Bi2W3O10(TeO3)2 in C2/c by evGW0 from r²SCAN => least direct gap by evGW0 4.81 eV
CdInAsS in R3m by evGW0 from r²SCAN => least direct gap by evGW0 1.09 eV
NaCaIrH6 in F-43m by evGW0 from r²SCAN => least direct gap by evGW0 5.89 eV
MgZrN2 in R-3m by evGW0 from r²SCAN => least direct gap by evGW0 3.32 eV
Sn(SCN)F in Pnma by evGW0 from r²SCAN => least direct gap by evGW0 5.18 eV
Ca2Al2O5 in Ima2 by evGW0 from r²SCAN => least direct gap by evGW0 6.70 eV
Y2MoO6 in C2/c by evGW0 from r²SCAN => least direct gap by evGW0 4.52 eV
Ga2SiSe in I-42d by evGW0 from r²SCAN => least direct gap by evGW0 2.00 eV
NaAg23S8F8 in P1 by evGW0 from r²SCAN => least direct gap by evGW0 1.57 eV
BaSr2O3 in P-3m1 by evGW0 from r²SCAN => least direct gap by evGW0 5.09 eV
cubic AlP by evGW0 from r²SCAN => least direct gap by evGW0 4.56 eV; vs experiment: smallest direct gap = 3.62 eV
Na2TeO3 in P2_1/c by evGW0 from r²SCAN => least direct gap by evGW0 6.06 eV
Ga2SbP in I-42d by evGW0 from r²SCAN => least direct gap by evGW0 1.68 eV
SrZnAs2O7 in P2_1/c by evGW0 from r²SCAN => least direct gap by evGW0 6.72 eV
ordered In1.5Ga0.5O3 in Ia-3 by evGW0 from r²SCAN => least direct gap by evGW0 3.37 eV
orthorhombic inverse perovskite Sr3SiO by evGW0 from r²SCAN => least direct gap by evGW0 1.00 eV; vs experiment: band gap = 0.84 eV (powder, diffuse reflectance)
ordered TlSe0.5S0.5 in Fmmm by evGW0 from r²SCAN => least direct gap by evGW0 1.63 eV
2H-AgInO2 by evGW0 from r²SCAN => least direct gap by evGW0 2.88 eV; vs experiment: AgInO2 (3-layer polytype, R-3m): smallest direct gap = 3.0 eV (powder, diffuse reflectance)
Cd2Sn3O8 in C2/m by evGW0 from r²SCAN => least direct gap by evGW0 3.48 eV